Calculated properties

| compound | symmetry | system | experiment | method | remark | result |
|---|---|---|---|---|---|---|
| SrMg2Hf2O7 | I4/mmm | - | - | DFT-HSE06 | - | calculated minimum direct band gap 5.831 eV |
| In$_3$Al$_2$GaSb$_6$ | P31m | - | - | sX-LDA | - | m$_e$* 0.08 mₑ |
| NbNiCuAl | P63mc | - | - | rVV10 | - | V/N 14.3 Å³/atom |
| β1-Cu3Al | Fm-3m | +1.5% uniaxial strain along [111] | - | AM05 | - | frequency of the lowest Γ-point optical mode (negative values denote imaginary frequencies) 153.2 cm^-1 |
| Rb$_2$HfCl$_2$I$_4$ | C2/m | +1% uniaxial strain along [100], other dimensions held | - | HSEsol | - | calculated minimum direct band gap 3.291 eV; energy relative to the unstrained structure 0.256 meV atom⁻¹; uniaxial stress (tension positive) 0.218 GPa |
| Sc$_3$Pd$_2$Ni | P4/mmm | -2% uniaxial strain along [110] | - | OFR2 | - | V/N 16.7 Å³/atom |
| TiSi$_4$TaC$_6$ | P3m1 | +1.2% biaxial strain in the (10-10) plane | - | DFT-PBEsol | doubtful | bulk resistivity at room temperature 154.8 uOhm cm |
| corundum V$_2$O$_3$ | R-3c | +2% biaxial strain in the (11-20) plane | unstrained V2O3 (R-3c): ordered moment 1.2 μB (for V) | DFT-r2SCAN | - | density of states within about 0.2 eV of the Fermi energy 0.427 states/eV per atom; degree of spin polarisation around E$_F$ 100 %; maximum spin magnetic moment on a single atom 1.651 μ_B |
| MgCaO$_2$ | R3m | at 4 GPa | - | DFT-r2SCAN | - | frequency of the lowest Γ-point optical mode (negative values denote imaginary frequencies) 104.9 cm^-1; average high-frequency dielectric constant 3.075; zero-frequency electronic refractive index (directional average) 1.754; optical birefringence (extraordinary minus ordinary) -0.043 |
| LiNiTe$_2$ | R-3m | - | - | DFT-r2SCAN | doubtful: two programs disagree under PBEsol | lattice parameter c 20.62 Å |
| CoPtNi | Imm2 | - | - | PET-OMat-S (machine-learned potential) | without LO-TO splitting | highest phonon wavenumber at q = 0 (without LO–TO splitting) 220 cm^-1 |
| Au$_4$In$_7$Sb | P-43m | - | - | DFT-r2SCAN | without LO-TO splitting | highest phonon wavenumber at q = 0 (without LO–TO splitting) 146 cm^-1 |
| ZrRuSb | F-43m | - | - | DFT (LDA) | - | V/N 20.2 Å³/atom |
| Cs$_3$SO$_4$Cl | P-43m | - | - | SevenNet-0 (machine-learned potential) | - | V/N 27.8 Å³/atom |
| MoO3-II | P21/m | +1.5% uniaxial strain along [001] | MoO3 (orthorhombic alpha-MoO3, Pnma): smallest direct gap 3.2 eV (nanostructure, diffuse reflectance spectroscopy) | DFT (LDA) | - | calculated minimum direct band gap 2.754 eV |
| Ca$_4$B$_2$O$_6$BrCl | P3m1 | - | - | optB88-vdW | doubtful: it includes the strain energy of another functional's geometry | formation energy per atom -3.05 eV atom⁻¹ |
| scheelite-type BaWO4 | I41/a | - | a = 5.614, c = 12.715 Å (tetragonal), density 6.35 g/cm³ (tetragonal) | DFT-HSE06 | - | a-axis length 5.655 Å; lattice parameter c 12.73 Å; mass density 6.283 g/cm3; ⟨d$_{NN}$⟩ 1.940 Å |
| ZrMo2Se8 | C2/m | - | - | HSE06+D3(BJ) | - | V/N 23.7 Å³/atom |
| Ni2GeO6 | C2/m | - | - | RPA@r2SCAN | - | formation energy per atom -1.04 eV atom⁻¹ |
| Sc$_4$TiVNi$_6$ | C2/m | at 5 GPa | - | DFT-r2SCAN | - | a-axis length 8.345 Å; b-axis length 6.043 Å; lattice parameter c 7.085 Å; mass density 6.136 g/cm3; ⟨d$_{NN}$⟩ 2.467 Å; shortest Ti–neighbor distance in the first coordination shell 2.418 Å |
| MgZn$_3$Ge$_4$As$_8$ | P1 | - | - | DFT-HSE06 | - | mass density 4.947 g/cm3; ⟨d$_{NN}$⟩ 2.445 Å; a-axis length 6.627 Å; b-axis length 6.939 Å; lattice parameter c 8.105 Å; average of the 4 shortest interatomic distances from the Ge site 2.439 Å |
| GeBiTe$_3$ | R-3 | +4.5% uniaxial strain along [1-100], other dimensions held | - | r2SCAN+D3(BJ) | - | ⟨d$_{NN}$⟩ 2.680 Å; shortest Te–neighbor distance in the first coordination shell 2.600 Å; largest Te–ligand distance in the first coordination shell 2.609 Å |
| NiSi$_2$P$_3$ | Imm2 | +1% uniaxial strain along [100] | - | DFT-r2SCAN | - | density of states within about 0.2 eV of the Fermi energy 0.234 states/eV per atom; energy relative to the unstrained structure 0.900 meV atom⁻¹; uniaxial stress (tension positive) 1.492 GPa |
| VWCu$_2$ | Cmmm | - | - | DFT-PBEsol | without LO-TO splitting | highest phonon wavenumber at q = 0 (without LO–TO splitting) 275 cm^-1 |
| EuAgSeF | P4/nmm | +3% uniaxial strain along [110] | - | DFT-PBEsol | - | density of states within about 0.2 eV of the Fermi energy 2.624 states/eV per atom; degree of spin polarisation around E$_F$ 98.79 %; maximum spin magnetic moment on a single atom 6.719 μ_B; energy relative to the unstrained structure 3.773 meV atom⁻¹; uniaxial stress (tension positive) 2.029 GPa |
| NaAg$_2$ScCl$_6$ | R-3 | +1% uniaxial strain along [1-100] | - | DFT-r2SCAN | - | energy relative to the unstrained structure 0.201 meV atom⁻¹; uniaxial stress (tension positive) 0.279 GPa |
| KCdIrH$_6$ | F-43m | - | - | DFT-r2SCAN | - | m$_e$* 1.13 mₑ |
| Cs$_2$LiScCl$_6$ | Fm-3m | - | - | GW (G0W0@HSE06) | - | calculated E$_g$ 7.50 eV |
| AlBN2 | P-4m2 | at 6 GPa | - | PBEsol on HSE06 bands+SOC | - | electron mobility averaged over all directions at room temperature 468.7 cm² V⁻¹ s⁻¹; 300 K electron mobility parallel to the basal plane 467.6 cm² V⁻¹ s⁻¹; μ$_e$,∥c (300 K) 471.1 cm² V⁻¹ s⁻¹ |
| TiZr$_2$Zn$_3$ | P4/mmm | - | - | DFT-PBEsol | without LO-TO splitting | highest phonon wavenumber at q = 0 (without LO–TO splitting) 234 cm^-1 |
| Au2Cu | P-1 | - | - | WC | - | density of states within about 0.4 eV of the Fermi energy 0.285 states/eV per atom |
| Mg$_3$BeTe$_4$ | P-43m | - | - | DFT-HSE06 | - | calculated E$_g$ 3.23 eV |